Computed values

[PBEsol+SOC] CuNiS2 (space group P6_3/mmc, no. 194): density of states within about 0.2 eV of the Fermi energy = 0.610 states/eV per atom
[rVV10] NbCoSe2 (space group P-4m2, no. 115), +1.2% biaxial strain in the (001) plane: density of states within about 0.2 eV of the Fermi energy = 0.771 states/eV per atom, average electron speed at the Fermi level = 1.648 10⁵ m/s, spin polarization ratio near the Fermi energy = 0.12 %, largest atomic spin magnetic moment = 0.732 Bohr magnetons, K_MCA (> 0 for an easy axis) = -0.321 MJ/m³, M_orb for the most magnetic atomic species = 0.029 Bohr magnetons
[DFT (LDA)] LaMnGe (space group P4/nmm, no. 129), +2% uniaxial strain along [001]: density of states within about 0.2 eV of the Fermi energy = 1.031 states/eV per atom, spin polarization ratio near the Fermi energy = -58.78 %, largest atomic spin magnetic moment = 1.629 Bohr magnetons, magnetocrystalline anisotropy energy (MAE, easy axis positive) = 0.223 meV/atom, K_MCA (> 0 for an easy axis) = 1.803 MJ/m³, M_orb for the most magnetic atomic species = 0.021 Bohr magnetons; vs measured: unstrained LaMnGe (P4/nmm): ordered moment = 2.41 μB (for Mn, 280 K, neutron powder diffraction)
[AM05] ZrNiSi3 (space group Cmmm, no. 65): density of states within about 0.2 eV of the Fermi energy = 0.212 states/eV per atom
[DFT-PBEsol] MnFe2Co (space group I4/mmm, no. 139) (remark: doubtful): density of states within about 0.2 eV of the Fermi energy = 0.986 states/eV per atom, average electron speed at the Fermi level = 2.587 10⁵ m/s, spin polarization ratio near the Fermi energy = 5.37 %, G_VRH = 138.5 GPa, Hill Young's modulus EH = 333.1 GPa, single-crystal elastic constant C11 = 293.4 GPa
[DFT-HSE06] Fe2Sn (space group P-3m1, no. 164): density of states within about 0.2 eV of the Fermi energy = 0.263 states/eV per atom, spin polarization ratio near the Fermi energy = -30.96 %, G_VRH = 37.04 GPa, Hill Young's modulus EH = 98.86 GPa, single-crystal elastic constant C11 = 198.3 GPa, single-crystal elastic constant C12 = 66.26 GPa
[BLYP] Sc4RuCo (space group P4/mmm, no. 123): density of states within about 0.2 eV of the Fermi energy = 0.732 states/eV per atom, spin polarization ratio near the Fermi energy = -2.52 %, largest atomic spin magnetic moment = 0.644 Bohr magnetons
[DFT-HSE06] Mo3Ir (space group Pm-3n, no. 223): density of states within about 0.2 eV of the Fermi energy = 0.684 states/eV per atom
[DFT-r2SCAN] TiCoSi (space group F-43m, no. 216): density of states within about 0.2 eV of the Fermi energy = 1.795 states/eV per atom, average electron speed at the Fermi level = 1.621 10⁵ m/s
[DFT-r2SCAN] Cr5W2 (space group I4/mmm, no. 139), on the lattice of Nb5W2: density of states within about 0.2 eV of the Fermi energy = 0.884 states/eV per atom
[DFT-r2SCAN] Mo2RhAl (space group P4/mmm, no. 123): density of states within about 0.2 eV of the Fermi energy = 0.561 states/eV per atom, average electron speed at the Fermi level = 2.945 10⁵ m/s, G_VRH = 100.1 GPa, Hill Young's modulus EH = 262.2 GPa, single-crystal elastic constant C11 = 462.4 GPa, single-crystal elastic constant C12 = 66.82 GPa
[DFT-PBEsol] PdAu2In2 (space group P-3m1, no. 164): density of states within about 0.2 eV of the Fermi energy = 0.368 states/eV per atom
[SCAN] Ir2SnB2 (space group I4/mmm): density of states within about 0.2 eV of the Fermi energy = 0.293 states/eV per atom
[DFT (LDA)] beta-MoB2 (space group R-3m): density of states within about 0.2 eV of the Fermi energy = 0.318 states/eV per atom
[mBEEF] FePd3 (space group I4/mmm, no. 139): density of states within about 0.2 eV of the Fermi energy = 0.542 states/eV per atom, average electron speed at the Fermi level = 3.777 10⁵ m/s, spin polarization ratio near the Fermi energy = -40.94 %, largest atomic spin magnetic moment = 3.455 Bohr magnetons; vs measured: FePd3 (Cu3Au type, Pm-3m): ordered moment = 3.1 μB (for Fe, atomically ordered, neutron diffraction)
[DFT-PBEsol] Ba2IrO4 (space group I4/mmm, no. 139), +1.6% biaxial strain in the (100) plane: density of states within about 0.2 eV of the Fermi energy = 0.510 states/eV per atom, strain energy per atom = 4.550 meV/atom, average of the two in-plane principal stresses (tension taken as positive) = 2.948 GPa
[DFT-r2SCAN] W4Ru2CoCu (space group Amm2), -2% uniaxial strain along [001]: density of states within about 0.2 eV of the Fermi energy = 0.651 states/eV per atom, stress along the uniaxial loading direction (positive for tension) = -6.348 GPa
[DFT-PBEsol] Hf2Al2C (space group R-3m, no. 166): density of states within about 0.2 eV of the Fermi energy = 0.572 states/eV per atom
[DFT-r2SCAN] Mg2LaInSi (space group I4mm): density of states within about 0.2 eV of the Fermi energy = 0.539 states/eV per atom
[BEEF-vdW] BaPtPb3 (space group I4mm) (remark: doubtful): density of states within about 0.2 eV of the Fermi energy = 0.421 states/eV per atom
[HSE12] Ni4AuAl3 (space group P4/mmm, no. 123): density of states within about 0.2 eV of the Fermi energy = 0.294 states/eV per atom
[SCAN] Ru2NiAl3 (space group P4/mmm, no. 123): density of states within about 0.2 eV of the Fermi energy = 0.523 states/eV per atom
[MS2] Au3Al5 (space group Pmmm, no. 47): density of states within about 0.2 eV of the Fermi energy = 0.331 states/eV per atom
[DFT-HSE06] ScHf3C2S2 (space group P3m1): density of states within about 0.2 eV of the Fermi energy = 0.245 states/eV per atom